First-principles data

| formula | symmetry | case | measured | theory | remark | cell volume per atom [A^3/atom] |
|---|---|---|---|---|---|---|
| Mg3Ni2PdGa3 | P-6 | +1% uniaxial strain along [11-20] | - | optPBE-vdW | doubtful: it relaxed to a cell whose proportions differ from the given one's by over 8% | 15.8 |
| fcc Ni | - | - | volume = 10.94 Å³/atom (diffraction) | SevenNet-0 (machine-learned potential) | - | 10.8 |
| IrBi2 | C2/m | - | - | TM | - | 25.2 |
| Pb<sub>2</sub>HfTiO<sub>6</sub> | P4/mmm, No. 123 | - | - | DFT-PBEsol | - | 13.0 |
| Y6AsBi3Sb2 | C2 | - | - | DFT-r2SCAN | - | 29.8 |
| Pt<sub>5</sub>Ag<sub>4</sub> | I4/mmm, No. 139 | - | - | DFT-r2SCAN | - | 16.0 |
| Mn2NiAl3 | P4/mmm | - | - | MACE-MPA-0 (machine-learned potential) | - | 12.9 |
| LaRu<sub>2</sub>SiP | I4mm, No. 107 | - | - | DFT-r2SCAN | - | 17.4 |
| Ba<sub>2</sub>GaVO<sub>6</sub> | Fm-3m, No. 225 | - | - | SCAN | - | 12.3 |
| C<sub>6</sub>H<sub>8</sub>N<sub>8</sub>O<sub>8</sub> | C2/m, No. 12 | P = 4.5 GPa | C6H8N8O8 (C2/m) at ambient pressure: volume = 9.69 Å³/atom (294 K, diffraction) | HSE06+D3 | - | 8.3 |
| Cr<sub>2</sub>TaWN<sub>4</sub> | P3m1, No. 156 | - | - | DFT-r2SCAN | - | 11.2 |
| TaSn<sub>2</sub> | Fddd, No. 70 | - | volume = 22.04 Å³/atom (diffraction) | DFT-PBEsol | - | 21.9 |
| Co<sub>3</sub>Ni | I4/mmm, No. 139 | uniaxial strain ε = -1% along [110] | - | DFT-PBEsol | - | 10.4 |
| C38-type MnAlGe | - | uniaxial strain ε = +0.5% along [100] | unstrained MnAlGe (P4/nmm): volume = 15.15 Å³/atom (diffraction) | DFT-HSE06 | doubtful | 16.6 |
| Ca5PdCu4 | P4/mmm | - | - | DFT (LDA) | - | 20.2 |
| orthorhombic HgO | - | -2.4% equibiaxial strain in (010) | unstrained HgO (Pnma): volume = 16.07 Å³/atom (diffraction) | rev-vdW-DF2 | - | 16.2 |
| Mn<sub>3</sub>NP | Cmcm, No. 63 | FM spin arrangement | - | DFT-PBEsol | - | 10.0 |
| Ba<sub>4</sub>NiTaO<sub>8</sub> | Cmmm, No. 65 | - | - | DFT-r2SCAN | - | 15.5 |
| YRh<sub>3</sub>Si<sub>2</sub> | P6/mmm, No. 191 | - | - | DFT-PBEsol | - | 15.8 |
| MgYNi4 | F-43m | - | - | DFT-r2SCAN | - | 13.9 |
| CdZn<sub>2</sub>HgS<sub>4</sub> | I-4, No. 82 | - | - | DFT-HSE06 | - | 22.6 |
| Lu2O2Se | P-3m1 | - | - | DFT-HSE06 | - | 16.3 |
| cubic K2TeCl6 | Fm-3m | - | volume = 28.96 Å³/atom (diffraction) | DFT (LDA) | - | 25.7 |
| TaHf<sub>6</sub> | I4/mmm, No. 139 | - | - | r²SCAN+SOC | - | 21.8 |